First-principles data

Compound; Space group; System; Functional; Result; measured
AgCl; F-43m; -; rev-vdW-DF2; "ν_H 0.493; polycrystalline P-wave velocity 2.788 km/s; speed of sound (shear waves, polycrystal) 0.335 km/s; Debye temperature (elastic) 38.00 K"; "AgCl (Fm-3m): Debye temperature = 180 K (calorimetric, fit at T near theta/2); AgCl (cerargyrite, Fm-3m): Poisson's ratio = 0.41; AgCl (rock salt, Fm-3m): longitudinal speed of sound = 3.132 km/s (293 K, Hill average of single-crystal constants, ultrasonic pulse), transverse speed of sound = 1.194 km/s (295 K, Hill average of single-crystal elastic constants, ultrasonic pulse)"
SrYZnTaO6; F-43m, No. 216; same cell size and shape as SrLaZnTaO6; PBE; "average nearest-neighbor distance 2.163 Å; mean Y-site bond distance (CN = 12) 2.855 Å"; -
MgZn3O4; Amm2; -2.4% biaxial strain in the (010) plane; PBEsol; "lattice parameter a 3.185 Å; b-axis length 8.005 Å; lattice parameter c 7.604 Å; theoretical density 4.872 g/cm3; average nearest-neighbor distance 1.927 Å; minimum distance from Mg to its nearest neighbors 1.913 Å"; -
NbWCr2N2; P4/nmm; P4/nmm order with 50% unlike pairs; PBEsol; V/N 11 Å³ per atom; -
ZrTaTi2Si4; Pmmm; -2.4% biaxial strain in the (100) plane; PET-OMAD-S (machine-learned potential); V/N 15 Å³ per atom; -
NdB6; Pm-3m; -; PBE; net magnetization 0.5 μB/atom; -
Nd2HgGeO6; P4/mmm, No. 123; -; PBEsol; E_f -1.9 eV per atom; -
AlTaO4; P2/c; -; MACE-MPA-0 (machine-learned potential); V/N 10 Å³ per atom; AlTaO4 (C2/m): volume = 11.73 Å³/atom (diffraction)
YScNb2O8; P1, No. 1; -; PBE; V/N 12 Å³ per atom; -
beta-triniobium octabromide; -; (0001) biaxial strain, ε = +2%; SevenNet-l3i5+D3(BJ) (machine-learned potential); V/N 26 Å³ per atom; unstrained Nb3Br8 (R-3m): volume = 25.64 Å³/atom (diffraction)
KLiHfN2; P-4m2; -; PBE0@PBE; computed electronic band gap 3.4 eV; -
alpha-gallium oxide; R-3c, No. 167; (0001) biaxial strain, ε = -1.2%; vdW-DF; computed electronic band gap 3.1 eV; unstrained Ga2O3 (α, corundum, R-3c): band gap = 5.1 eV
ordered Sn0.25Ge0.125Si0.625; R3m, No. 160; -; PET-OMat-S (machine-learned potential); V/N 24 Å³ per atom; -
RuCu3Al8; C222, No. 21; +2% biaxial strain parallel to (010), zero out-of-plane strain; PBE; DOS near E_F (about ±0.4 eV) 0.413 states/eV per atom; -
BaCu3O4; Cmmm, No. 65; (001) biaxial strain, ε = +2%; r²SCAN+D3(BJ); DOS near E_F (about ±0.2 eV) 0.392 states/eV per atom; -
15R-ZnS; R3m; -2.4% uniaxial strain along [11-20]; PBE; "hole eff. mass (directional harmonic avg.) 0.433 m0; energy relative to the unstrained structure 3.188 meV atom⁻¹; σ (uniaxial, tension positive) -2.055 GPa"; unstrained ZnS (phase not stated): hole mass = 0.58 m_e